Calculated properties

crystal  symmetry  experimental value  functional  calculated energy gap [eV]
LiSbO3  R3c  -  an optimally tuned hybrid with spin-orbit coupling  4.61
orthorhombic Tl3AsO4  No. 44  -  HSE06  3.25
orthorhombic Cs2O2  No. 71  -  DD-r2SCANH with spin-orbit coupling  4.79
tetragonal LaOI  No. 129  optical gap = 4.82 eV (powder, diffuse reflectance edge)  G0W0 with spin-orbit coupling  5.82
hexagonal ZrIBr  No. 187  -  r2SCAN+rVV10  0.58
chalcopyrite SnZnAs2  No. 122  band gap = 0.7 eV  r2SCAN+rVV10  0.37
cubic ZnPdLi2  No. 216  -  PBE  0.00
cubic TiH  No. 225  -  r²SCAN  0.00
trigonal Mo2LuCsO8  No. 164  -  HSE06  5.58
Hf2O(PO4)2  Cmce  -  HSE06  6.73
rhombohedral HgPd3KSe2  No. 166  -  r²SCAN  0.00
tetragonal Th2N2Te  No. 139  -  HSE06  2.35